Simulation summary

Measurements on TaS2 (P63/mmc) find a formation enthalpy of -354 kJ/mol (powder, Kubaschewski's thermochemical tables). We ran rev-vdW-DF2 on TaS2 in P-6m2 and found that its formation energy is -1.21 eV/atom.

We ran GGA-PBEsol on Mg<sub>2</sub>Cd<sub>2</sub>ZnSe<sub>5</sub> in Imm2, #44 and found that its calculated band gap is 1.29 eV.

When CrNbF<sub>6</sub> in P4/mmm, #123 (no spin) is calculated with r²SCAN, the density of states within about 0.2 eV of the Fermi level is 1.266 states/eV per atom and the energy relative to the ferromagnetic start is 2914 meV per Cr atom.

We ran PET-MAD-S 1.6 (machine-learned potential) on ZrTi<sub>2</sub>Mo in P4/mmm, #123 and found that its elastic constant C44 is 20.92 GPa, its Poisson's ratio (Hill average) is 0.392, its longitudinal speed of sound in a polycrystal is 4.753 km/s, its transverse speed of sound in a polycrystal is 2.006 km/s and its elastic Debye temperature is 256.4 K.

We ran r²SCAN on TlAlPAs in I4<sub>1</sub>md, #109 and found that its density of states within about 0.2 eV of the Fermi level is 0.362 states/eV per atom.

When Rb<sub>3</sub>NbO<sub>4</sub> in I-42m, #121 is calculated with DD-r2SCANH, the calculated band gap is 6.74 eV.

We ran r²SCAN on Sr<sub>2</sub>InBi<sub>5</sub> in Cmmm, #65 and found that its volume is 31.7 Å³/atom.

As measured, unstrained MnGa4 (Im-3m) has a band gap of 0 eV (a metal, no gap). We ran HSE on MnGa<sub>4</sub> in Im-3m, #229 (+4.5% shear strain between [110] and [001]) (remark: not the ground state) and found that its calculated band gap is 0.00 eV.

When Co<sub>2</sub>NiAl<sub>2</sub> in R3m, #160 is calculated with MN15-L, the magnetic moment is 0.64 μB/atom.

When MnFe3Pt in I4mm is calculated with PET-OMat-S (machine-learned potential), the shear modulus (Hill average) is 56.28 GPa, the Young's modulus (Hill average) is 146.9 GPa, the elastic constant C11 is 161.3 GPa, the elastic constant C12 is 91.73 GPa, the elastic constant C13 is 115.4 GPa and the elastic constant C33 is 168.1 GPa.

We ran HSE on PtCoO2 in R-3m (+1.12% shear strain between [1-100] and [0001]) and found that its density of states within about 0.2 eV of the Fermi level is 0.063 states/eV per atom, its energy relative to the unstrained cell is 0.362 meV/atom and its shear stress is 1.017 GPa.

We ran r2SCAN-L on HfSnS<sub>2</sub>Te<sub>2</sub> in P-3m1, #164 (-1% biaxial strain in the (0001) plane) and found that its density of states within about 0.2 eV of the Fermi level is 0.188 states/eV per atom.

When C14H8ClNO2 in P212121 (at 4.5 GPa) is calculated with MACE-MPA-0+D3(BJ) (machine-learned potential) (remark: doubtful: it relaxed to a cell whose proportions differ from the given one's by over 8%), the lowest optical phonon at the zone centre (negative if imaginary) is 26.55 cm⁻¹.

We ran r²SCAN on Ta3NbO10 in Cm (remark: doubtful) and found that its electron effective mass is 0.47 m_e.

When Zr<sub>2</sub>PdSi<sub>2</sub> in Immm, #71 (+2% uniaxial strain along [010]) is calculated with r²SCAN, the volume is 17.1 Å³/atom.

We ran mBJ on Pb<sub>2</sub>TiSnO<sub>6</sub> in Fm-3m, #225 and found that its calculated band gap is 3.33 eV.